According to r2SCAN, a (001) slab of Cr3Nb9S16 (space group C2/m) has a γ_surf of 0.58 J m-2.
At the r2SCAN level, a (221) slab of Nb3Rh (space group P4/mmm) shows a work function φ of 4.32 eV.
At the HSE06 level, Ag2SiSe3 (space group Imm2) shows a computed band gap of 0.59 eV.
At the r2SCAN level, CsCl-type TiRu shows a crystallographic density Dx of 8.58 g cm⁻³, an E_compound − E_competing phases of -266 meV atom⁻¹, an atomisation energy per atom of 6.33 eV per atom and an electronic DOS g(EF) of 0.23 per eV per atom.
According to r2SCAN, langasite-type Ba3Ga3NbSi2O14 has a ΔHf of -2.88 eV per atom.
According to r2SCAN, PtCdZn2 (space group I4/mmm) has a shear modulus μ of 30 GPa and a tensile modulus of 83 GPa.
At the r2SCAN level, a (110) slab of W2Mo2C3 (space group Pmn21) shows a γ_surf of 3.20 J m-2.
According to PBEsol, the V_Ni^× defect in Ti6NiPd (space group Pm-3) has a vacancy-induced change in total magnetic moment of 0.00 μ_B.
At the r2SCAN level, a (311) slab of Na7Li (space group Fm-3m) shows a γ_surf of 0.27 J m-2.
At the r2SCAN+rVV10 level, CdZn2Sn3N6 (space group P31m) shows a net magnetization of 0.00 Bohr magnetons per atom.
At the r2SCAN level, Ni2PtIrO8 (space group Cmmm) shows a net magnetization of 0.00 Bohr magnetons per atom.
At the r2SCAN level, Ni10Pt6SiTe31 (space group P3m1) shows a crystallographic density Dx of 8.18 g cm⁻³, an E_compound − E_competing phases of 29 meV atom⁻¹, an atomisation energy per atom of 3.53 eV per atom and an electronic DOS g(EF) of 0.41 per eV per atom.
According to r2SCAN+rVV10, 2H-VSe2 (space group P63/mmc) has a computed band gap of 0.31 eV.
At the G₀W₀@r2SCAN (with r2SCAN's spin-orbit coupling added) level, Ta2Mo2O11 (space group C2/m) shows a computed minimum direct band gap (G0W0+SOC) of 3.89 eV and a computed G₀W₀+SOC gap difference Eg(direct) − Eg(fundamental) of 0.85 eV.
At the an estimate of Ce³⁺'s light (PBEsol ΔSCF and a learned potential's force constants, scaled to measurement) level, KLiBaCaH6 (space group F-43m) (remark: in a strongly distorted host) shows an estimated Ce³⁺ 5d→4f emission energy of 1.00 eV.
According to HSE06, Ba3Pt2TiO9 (space group P63/mmc) has a computed band gap of 3.20 eV.
According to r2SCAN+rVV10, the (310) surface of Sb3TeSe3 (space group I-43m) has a γ_surf of 0.32 J m-2.
At the r2SCAN+rVV10 level, AlTaWO6 (space group Cmmm) shows a ΔHf of -2.82 eV per atom.
At the r2SCAN level, Ho3Pt2 (space group C2/m) shows a ΔHf of -1.18 eV per atom.
According to PBEsol, Ta7Rh23Pt10 (space group P-6m2) has an average volume per atom of 14.4 Å³ per atom.
According to r2SCAN, Pb12O17 (space group P2/m) has a shear modulus μ of 17 GPa and a tensile modulus of 46 GPa.
At the LDA level, Ta6Ga2Ge9As (space group C2) shows a crystallographic density Dx of 11.68 g cm⁻³, an E_compound − E_competing phases of 13 meV atom⁻¹ and an electronic DOS g(EF) of 0.39 per eV per atom.
According to r2SCAN, a (2-10) slab of Y8AgIn7O24 (space group P-1) has a γ_surf of 1.15 J m-2.
At the r2SCAN+rVV10 level, Sn2W8Se13S16 (space group P-1) shows a compression modulus of 38 GPa.